GeO2 (germanium dioxide) (Pbcn) by DFT (r2SCAN) => modulus of rigidity (G) 153 GPa, modulus of elasticity 381 GPa [expt.: GeO2 (amorphous): shear modulus = 18 GPa; GeO2 (amorphous, vitreous): Young's modulus = 43.3 GPa (298 K)]
Al6Tc (Cmcm) by DFT (r2SCAN) => modulus of rigidity (G) 74 GPa, modulus of elasticity 183 GPa
wurtzite BP (P63mc) by r²SCAN+rVV10 => incompressibility 172 GPa [expt.: BP (F-43m): bulk modulus = 173 GPa]
orthorhombic sodium hydroxide (010) by r²SCAN+rVV10 => E_vac − E_VBM 4.27 eV
Sc4Zr2C5 (C2/m) by DFT (r2SCAN) => incompressibility 135 GPa
TiHf8ScN12 (Cm) by DFT (r2SCAN) => net spin moment 0.00 μ_B/atom
AlGa11O18 (P3) by r²SCAN+rVV10 => mass per unit volume 6.32 g/cm³, E_hull (compound itself excluded from the hull) 9 meV/atom, crystal binding energy relative to isolated atoms 5.19 eV per atom
InKSe2 (I4/mcm) by hybrid DFT (HSE06) => theoretical direct band gap 2.72 eV, bandgap calculated with spin–orbit coupling (SOC) 2.58 eV [expt.: InKSe2 (C2/c): band gap = 2.71 eV (film, UV/visible spectroscopy)]
AlGaZn4As2Se4 (Pm) by G0W0 with spin-orbit coupling => theoretical band-gap energy 2.25 eV
SbAs3Te6 (P21/m) by the study of doping limits (r²SCAN+rVV10, against HSE06's band edges) => n-type dopability limit below the conduction-band minimum (CBM) 0.25 eV, p-type pinning energy relative to the VBM -0.06 eV
Ac3GaN4 (Pnma) by r²SCAN+rVV10 => enthalpy of formation -1.12 eV per atom
PtCuAl4 (P4/mmm), (101) surface by DFT (r2SCAN) => WF 4.21 eV
NiHf3As7 (Pnma) by DFT (r2SCAN) => mass per unit volume 9.41 g/cm³, E_hull (compound itself excluded from the hull) 41 meV/atom, crystal binding energy relative to isolated atoms 4.69 eV per atom, total density of states (TDOS) at E_F 0.26 per eV per atom
Be2Ta3N4 (P63/mmc) by DFT (r2SCAN) => enthalpy of formation -1.03 eV per atom
MnWTaSi6 (I4mm) by DFT (r2SCAN) (remark: the magnetic order is undecided) => net spin moment 0.15 μ_B/atom
AgTaO3 (R-3c) by DFT-PBEsol => theoretical band-gap energy 1.76 eV
Mg3SeS2 (Cc) by r²SCANh => volume per atom 23.7 Å3/atom
AuPt4Pd (C2/m) by DFT-PBEsol => modulus of rigidity (G) 56 GPa, modulus of elasticity 155 GPa
Pt4Tc (R-3m), carbon interstitial defect by DFT (r2SCAN) => E_bind (single C interstitial) -0.51 eV, effective volume of one added carbon atom 7.5 Å3, total magnetic moment of the cell with one extra C atom relative to the pristine cell 0.00 μB
SnMo2Ta (P4/nmm), no spin by DFT (r2SCAN) => volume per atom 18.8 Å3/atom
KSiTe (Fm-3) by r²SCAN+rVV10 => mass per unit volume 3.22 g/cm³, E_hull (compound itself excluded from the hull) 92 meV/atom, crystal binding energy relative to isolated atoms 3.41 eV per atom
RbPt3In5Ga (Pmmn) by DFT (r2SCAN) => enthalpy of formation -0.50 eV per atom
BiSe (P-3m1) by r²SCAN+D4 => net spin moment 0.00 μ_B/atom
Ag2CsTe2 (P4/mmm), no spin by DFT (r2SCAN) => volume per atom 32.5 Å3/atom
Li3N (lithium nitride) (P63/m) by DFT (r2SCAN) => mass per unit volume 1.40 g/cm³, E_hull (compound itself excluded from the hull) 39 meV/atom, crystal binding energy relative to isolated atoms 2.79 eV per atom [expt.: Li3N (phase not stated): density = 1.27 g/cm³ (hexagonal)]
Al4FeLiO8 (F-43m), neutral oxygen vacancy, O-rich by r²SCAN+U => energy of formation 4.84 eV
Hf2Sc3B4N3 (P63mc) by DFT-PBEsol => incompressibility 233 GPa
CrNbO4 (chromium niobate) (Cmmm) by r²SCAN+U => theoretical band-gap energy 0.95 eV [expt.: CrNbO4 (alloy, P42/mnm): band gap = 2.39 eV (UV-vis diffuse reflectance)]
Hf4U2NaP7 (P-6m2) by DFT (r2SCAN) (remark: the magnetic order is undecided) => net spin moment 0.00 μ_B/atom
NdNi4Si (Cmmm) by DFT (r2SCAN) (remark: 4f moments left out) => net spin moment 0.00 μ_B/atom
InHf2 (10-11) (P63/mmc) by DFT (r2SCAN) => E_surf 1.57 J m-2
AlCaLiN2 (P2/m) by HSEsol => volume per atom 11.1 Å3/atom